DFT results

| Formula | Space group | System | Theory | Remark | Result | observed |
|---|---|---|---|---|---|---|
| hexagonal Ag3Al | P-6m2, #187 | (11-20) slab, 4.3 Å slab | EAM (force field) | - | γ_surf 1.14 J/m2 | - |
| tetragonal Sr3Pt4Zn4 | I-42m, #121 | neutral vacancy on the Pt sublattice, 33 atoms per supercell, pure elements as reference | HSE06 | doubtful: it includes the strain energy of another functional's geometry | defect formation enthalpy ΔH_f 1.44 eV | - |
| hexagonal Au2InSn3 | P-6m2, #187 | - | r2SCAN | - | DOS near E_F (about ±0.4 eV) 0.434 states/eV per atom | - |
| rhombohedral BaAu3Si | R3m, #160 | (11-20) slab, 16.9 Å slab | HSE03 | doubtful: the cells may differ in a second way, such as a distortion that only some of them made, so their differences needn't come from the stated change | electron work function 4.17 eV | - |
| tetragonal SrRh2Ga2 | I4/mmm, #139 | - | PET-OMat-S (machine-learned potential) | - | Voigt–Reuss–Hill shear modulus 39.41 GPa; aggregate Young's modulus Y (VRH) 99.02 GPa; C11 132.7 GPa; C12 47.41 GPa; C13 41.71 GPa; C33 92.74 GPa | - |
| trigonal Ru2CoNi3Al6 | P3m1, #156 | neutral antisite Al on the Ru sublattice (next to 8 Al, 3 Ni and 3 Ru), 48 atoms/cell | OFR2 | - | DOS near E_F (about ±0.4 eV) 0.441 states/eV per atom | - |
| tetragonal Ca2MgRh2 | P4/mbm, #127 | (100) slab, 6.9 Å slab | PBEsol | - | electron work function 3.08 eV | - |
| monoclinic YSbS3 | P2_1/m, #11 | - | HSE06 | doubtful | CBM effective mass 0.77 m_e | - |
| hexagonal YCuSi | P6_3/mmc, #194 | Zn at the Si position, 1/8 substitution | PBEsol | - | DOS near E_F (about ±0.4 eV) 0.499 states/eV per atom | - |
| monoclinic Ti6C3O2 | C2/m, #12 | - | PBEsol | without LO-TO splitting | maximum zone-center phonon frequency (no LO-TO splitting) 726 cm-1 | - |
| trigonal AsP | P3m1, #156 | - | LDA | doubtful: it relaxed to a cell whose proportions differ from the given one's by over 8% | DOS near E_F (about ±0.2 eV) 0.196 states/eV per atom; average electron speed at the Fermi level 7.777 10⁵ m/s | - |
| Au2Cu4Sn3Bi3 | P3m1 | neutral B interstitial, 36-atom cell, from the pure elements | PET-OMAD-S (machine-learned potential) | - | defect formation enthalpy ΔH_f 2.19 eV | - |
| InGa2Te4 | I-42m | - | r2SCAN | - | volume 34.1 A^3/atom | - |
| Zr2TaC2N | P3m1 | (11-20) surface, 6.5 Å film | r2SCAN+SOC | - | γ_surf 3.08 J/m2 | - |
| orthorhombic Ca3InNSb2 | Immm, #71 | neutral antisite Sb on the In sublattice, 35 atoms per supercell, pure elements as reference | PET-OMAD-S (machine-learned potential) | - | defect formation enthalpy ΔH_f 0.35 eV | - |
| hexagonal ZrCuAl | P-62m, #189 | (10-10) slab, 22.7 Å slab | PBEsol | - | γ_surf 2.22 J/m2 | - |
| monoclinic silicon diselenide | P2_1/c, #14 | Ir at the Si position (site 2 of 2), 1/8 substitution | HSE06+D3(BJ) | doubtful: a missing or small moment may come from starting with too little spin, or none | total magnetic moment per cell 0.000 μ_B; largest on-site spin moment 0.000 μ_B | - |
| monoclinic NaAg3Te4O14 | C2/m, #12 | - | SevenNet-0 (machine-learned potential) | - | volume 13.3 A^3/atom | - |
| triclinic Mg2Hg4S2Te3Se | P1, #1 | - | optPBE-vdW | doubtful: it includes the strain energy of another functional's geometry | energy relative to the composition-weighted average of MgHg2STe2 and MgHg2SSe2 in their Cm forms -3.522 meV atom⁻¹ | - |
| tetragonal Ta4N5 | I4/m, #87 | Sb at the Ta position, dopant: Sb, 25% | rSCAN | - | DOS near E_F (about ±0.4 eV) 0.234 states/eV per atom | - |
| tetragonal Ca2Mg3La | P4/mmm, #123 | - | PBEsol | without LO-TO splitting | maximum zone-center phonon frequency (no LO-TO splitting) 208 cm-1 | - |
| tetragonal Pd4Zn2SnGe | P4/mmm, #123 | neutral vacancy on the Zn sublattice (8-fold site), 32 atoms/cell | HSEsol | - | DOS near E_F (about ±0.4 eV) 0.316 states/eV per atom | - |
| monoclinic Pt2Pd8Bi | C2/m, #12 | (100) slab, 13.8 Å slab | LDA | - | electron work function 5.44 eV | - |
| tetragonal PtAg3 | I4/mmm, #139 | - | HSE06 | - | theoretical energy band gap 0.00 eV | - |
| fluorite-type plutonium dihydride | - | - | PBEsol | not the ground state | cell parameter a 5.246 angstrom | a = 5.359 Å (fcc) |
| tetragonal BeCdSe2 | I-42d, #122 | Ga at the Be position, 1/8 substitution | MACE-MPA-0 (machine-learned potential) | - | ΔE_sub 0.76 eV | - |
| monoclinic AuPS2 | Pm, #6 | 2D form, 1L nanosheet | HSE06+D3 | doubtful | IP 5.35 eV | - |
| monoclinic RuCo2Ni2Al5 | Cm, #8 | (11-20) slab, 8.1 Å slab | HSE06 | - | net magnetization 0.28 μB/atom | - |
| monoclinic La2ScAlO6 | P2_1/c, #14 | Ca at the Sc position, 1/4 substitution | HSE06 | doubtful | total magnetic moment per cell 1 μ_B | - |
| HfZr2C3 | - | thin film exposing the (10-10) face, film thickness ~11 Å, {211}-oriented with respect to the parent cubic axes | PBEsol | - | DOS near E_F (about ±0.2 eV) 0.444 states/eV per atom | - |
| tetragonal Ca2RuNiGe2 | P-4m2, #115 | - | HSE06 | - | DOS near E_F (about ±0.4 eV) 0.414 states/eV per atom | - |
| hR6-calcium disilicide | - | (11-20) slab, 7.7 Å slab | HSE06 | - | theoretical energy band gap 0.00 eV | bulk CaSi2 (6-layer polytype, R-3m): band gap 0 eV (metallic, no gap) |